Computed values

Zr2Ni2Si (space group Immm) by PET-OMat-S (machine-learned potential) -> bulk modulus 150 GPa
CdSnBiSb (space group Cm, no. 8) by rev-vdW-DF2 -> density of states within about 0.4 eV of the Fermi level 0.323 states/eV per atom
PtNi2Al3 (space group P4/mmm, no. 123) by PET-OMat-S (machine-learned potential) -> volume 12.9 Å³ per atom
Hf2Ti3Pt (space group R-3m, no. 166) by HSEsol -> theoretical band gap 0.00 eV
NbZr4Zn3 (space group P4/mmm, no. 123) by r2SCAN-L -> density of states within about 0.2 eV of the Fermi level 0.792 states/eV per atom
CaSc2Ru (space group P4/mmm, no. 123) by PET-OMat-S (machine-learned potential) -> volume 24.0 Å³ per atom
L12 TiPd3 (space group Pm-3m) by DFT-PBEsol -> volume 14.5 Å³ per atom [observed: volume = 13.94 Å³/atom (diffraction)]
InSbSe3 (space group Cmc21) by DFT (LDA) -> volume 25.5 Å³ per atom
Hf4CO (space group P2/m, no. 10) by WC -> volume 15.5 Å³ per atom
GaAl3BAs5 (space group R3m, no. 160) by hybrid DFT (HSE06) -> lattice constant a 3.897 Å, lattice constant c 48.16 Å, density 4.215 g/cm³, mean distance to the nearest neighbour 2.340 Å, shortest distance from As to its first shell of neighbours 2.074 Å, longest distance from As to its first shell of neighbours 2.469 Å
scandium nitride (space group P-6m2, no. 187) by DFT-PBEsol -> lowest optical phonon at the zone centre (negative if imaginary) -168.9 cm⁻¹
In2GaAl3N6 (space group P3m1, no. 156) by DFT-PBEsol -> elastic constant C13 100.7 GPa, elastic constant C33 333.7 GPa, elastic constant C44 70.12 GPa, Poisson's ratio (Hill average) 0.289, Vickers hardness (empirical estimate) 12.63 GPa, longitudinal speed of sound in a polycrystal 7.324 km/s
Ba2Zn2SiGa (space group P-6m2, no. 187) by PET-MAD-S 1.6 (machine-learned potential) -> volume 27.6 Å³ per atom
KClF6 (space group R-3, no. 148) by PET-MAD-S 1.6 (machine-learned potential) -> volume 13.8 Å³ per atom
LaIrH6 (space group R-3m, no. 166), under biaxial strain of -1.2% in the (11-20) plane by HISS -> theoretical band gap 4.00 eV
Rb2ThCl4IBr (space group Cm, no. 8) by PET-OMat-S (machine-learned potential) -> formation energy -2.12 eV per atom
Sn4Cd2SeTe5 (space group P3m1, no. 156) by DFT (LDA) (remark: doubtful: it includes the strain energy of another functional's geometry) -> formation energy -0.30 eV per atom
Sr2CAs2ClBr (space group Cm, no. 8), -1.5% [010] uniaxial strain by hybrid DFT (HSE06) -> volume 29.8 Å³ per atom
Ga3AlAs3Sb (space group Amm2, no. 38) by DFT-PBEsol -> bulk modulus 65 GPa
BiAlPAs (space group R3m, no. 160) by AM05 -> density of states within about 0.2 eV of the Fermi level 0.313 states/eV per atom
YCo2BGe (space group I4mm) by MACE-MPA-0 (machine-learned potential) -> shear modulus (Hill average) 71.08 GPa, Young's modulus (Hill average) 177.5 GPa, elastic constant C11 216.0 GPa, elastic constant C12 61.07 GPa, elastic constant C13 87.56 GPa, elastic constant C33 159.4 GPa
BaLiCuSi (space group R3m, no. 160), lattice fixed to that of BaPdCuSi by MS-B86bl -> density of states within about 0.2 eV of the Fermi level 0.396 states/eV per atom, mean Fermi velocity 4.726 10⁵ m/s
ZnAl2HfN4 (space group I-42m, no. 121) by DFT (r2SCAN) -> lowest optical phonon at the zone centre (negative if imaginary) 170.6 cm⁻¹, mean electronic relative permittivity 5.363, long-wavelength refractive index (mean over directions) 2.316, birefringence (extraordinary less ordinary index) 0.040
ScGaAl2N4 (space group P3m1, no. 156), -1% [0001] uniaxial strain by r2SCAN+D3(BJ)-ATM -> energy relative to the unstrained cell 0.936 meV/atom, uniaxial stress, positive in tension -2.561 GPa